Calculated properties

C8H18N2O4 (C2/m), external pressure of 4.5 GPa | r2SCAN+D3(BJ) | volume 6.7 Å^3/atom [experiment: C8H18N2O4 (C2/m) at ambient pressure: volume = 8.38 Å³/atom (298 K, diffraction)]
AuC2N3 (Cmcm) | HSE06+D3(BJ) | average electron effective mass 0.27 m_0
InZn2Sb2 (P-3m1) | WC | DOS within ~0.2 eV of EF 0.332 states/eV per atom
Bi3ScSb2Te9 (P3m1), +1% [11-20] uniaxial strain | r2SCAN+D3(BJ) | ΔE vs. the undeformed cell 0.555 meV per atom | uniaxial normal stress (compression negative) 0.541 GPa
InAl2P3 (C2/m) | r²SCAN | volume 22.5 Å^3/atom
Cd2Ni3Pt3 (Pmmm), magnetic ordering: ferromagnetic | r²SCAN (remark: doubtful) | volume 14.6 Å^3/atom
Cu2Ni8Mn (C2/m) | PET-OMat-S (machine-learned potential) | volume 11.1 Å^3/atom
Ag3Cd (Pm-3m), on the lattice of Ag3In | MS2 | DOS within ~0.2 eV of EF 0.275 states/eV per atom